According to r²SCAN+rVV10, Li4HfTe4 (space group I-42m) has a volume of 30 Å³/atom.
According to hybrid DFT (HSE06), BaPb3O4 (space group P-62c) has a calculated min. direct gap of 2.92 eV and a calculated energy gap including spin-orbit interaction of 2.85 eV.
According to r²SCANh, zinc orthotitanate (Zn2TiO4) (space group Imma) has a calculated min. direct gap of 3.05 eV, a ρ of 5.37 g/cm3 and a formation energy with respect to competing phases of 30 meV/atom. When Zn2TiO4 (cubic inverse spinel, Fd-3m) is measured, the optical gap is 3.44 eV (direct Tauc plot, phase assigned within multiphase powder, diffuse reflectance Tauc plot). When Zn2TiO4 (spinel, Fd-3m) is measured, the density is 5.12 g/cm³.
At the RPBE level, the (11-22) surface of Ti3O (space group P-31c) shows a H adsorption energy (RPBE) of -1.13 eV.
At the r²SCAN+rVV10 level, BaCa2Ti2O7 (space group I4/mmm) shows a heat of formation of -3.5 eV per atom.
According to DFT (r2SCAN), Zn16Hf7WO32 (space group C2/m) has a bulk modulus B of 108 GPa.
At the hybrid DFT (HSE06) level, Bi14O20(SO4) (space group Cm) shows a calculated bandgap energy of 3.9 eV.
According to r²SCAN+rVV10, the AgCuCdSnSe4 (101) surface (space group I-4) has an E_surf of 0.5 J m⁻².
According to DFT (r2SCAN), double perovskite Sr2CaIrO6 has a heat of formation of -2.4 eV per atom.
At the DFT (r2SCAN) level, ditungsten boride (W2B) (space group I4/mcm) (face: (0 0 1)) shows an area-weighted mean surface energy from the Wulff construction of 3.33 J m⁻², a Wulff shape flatness of 1.02, a particle elongation (Gibbs–Wulff construction) of 1, a sphericity of the Wulff shape of 0.96, a 5 nm particle formation energy of 0.053 eV per atom and an A({001})/A_total from the Wulff construction of 10 %.
According to the study of adsorption in HSE06 (starting from r²SCAN's structures), the Y2B4C (112) surface (space group Immm) has an Ead of O using HSE06 of -2.493 eV.
According to r²SCAN+rVV10, Ag2HgSiTe4 (space group I-42m) has a volume of 31 Å³/atom.
According to r²SCAN+rVV10, averaged at 300 K, zinc(II) selenide (ZnSe) (space group P63mc) has an avg. mh* of 0.98 m_0. Experiment gives ZnSe (phase not stated) a hole mass of 0.6 m_e (300 K, zincblende and wurtzite not distinguished).
At the r²SCAN, averaged at 300 K, over all directions level, NaNbO2 (space group P63/mmc) shows an avg. mh* of 0.73 m_0.
According to DFT (r2SCAN), the Bi3Nb12ReO36 (10-2) surface (space group P1) (remark: may be polar) has an E_surf of 0.8 J m⁻².
According to DFT (r2SCAN), the (001) surface of CaPt3Si2 (space group C2/m) has a WF of 3.1 eV.
At the r²SCAN, against HSE06's band edges level, Co on Sn's site in SnV4O12 (space group C2) shows a donor ionization energy of 3.47 eV, a defect acceptor level above the valence band edge of 1.82 eV, an energy separation between the deepest defect level and the nearest band edge of 1.82 eV, a photon energy ħω_max at the maximum of the defect emission band of 2.41 eV and a classical energy barrier to non-radiative capture at the defect of 2.47 eV.
According to DFT (r2SCAN), Bi3FeO6 (space group Cmc21) has a calculated bandgap energy of 1.8 eV.
According to the study of doping limits (r²SCAN+rVV10, against HSE06's band edges), Cd2SnSiP4 (space group I-4) has a p-type doping limit above the VBM of 0.30 eV and an n-type doping limit below the CBM of 0.342 eV.
According to r²SCAN+rVV10, Pb3Te4 (space group C2/m) (spin-unpolarized) has a heat of formation of -0.3 eV per atom.
At the DFT (r2SCAN) level, Ti2FeRu3Rh2B2 (space group P2/m) shows a ρ of 9.11 g/cm3, a formation energy with respect to competing phases of 16 meV/atom, a cohesion energy of 6.22 eV per atom and a density of states at the Fermi level of 0.35 per eV per atom.
At the DFT (r2SCAN) level, HfSeI (space group Pmmn) shows a magnetic moment of 0.0 μ_B/atom.
According to DFT (r2SCAN), In3GaAl8P12 (space group P1) has a magnetic moment of 0.0 μ_B/atom.
According to DFT (r2SCAN), the HfZr4O (001) surface (space group C2/c) has an E_surf of 2.1 J m⁻².
At the hybrid DFT (HSE06) level, holmium niobate (HoNbO4) (space group C2/c) (remark: 4f levels left out) shows a calculated bandgap energy of 5.2 eV. In experiments on it, the band gap is 4.93 eV (monoclinic fergusonite, powder, UV-vis diffuse reflectance).
At the derived from HSE06, and from the study of doping limits (r²SCAN+rVV10, against HSE06's band edges) level, LiSbS2 (space group R-3) shows a doping-limit window width of 0.14 eV.
According to r²SCAN+rVV10, Pb31RuSe32 (space group Fmm2) has a volume of 29 Å³/atom.
At the DFT (r2SCAN) level, Hg2BeTe3 (space group Cmc21) shows a bulk modulus B of 45 GPa.
At the DFT (r2SCAN) level, Rh5Ge3 (space group Pbam) shows a heat of formation of -0.5 eV per atom.
At the HSE06, as a correction to r²SCAN level, the (10-1) surface of pseudowollastonite-type SrGeO3 (space group C2/c) shows a HSE06 electron affinity of 2.81 eV and an IP_HSE06 of 8.10 eV.
According to BEEF-vdW, on RPBE's structures, the ErNiCu (211) surface (space group Imma) (slab: large) has a Cl adsorption energy (BEEF-vdW) of -2.65 eV, an OH adsorption energy (BEEF-vdW) of -2.23 eV and a BEEF-vdW adsorption energy difference E_ads(Cl) − E_ads(OH) of -0.42 eV.
According to DFT (r2SCAN), MoRuP (space group Pnma) has a bulk modulus B of 277 GPa.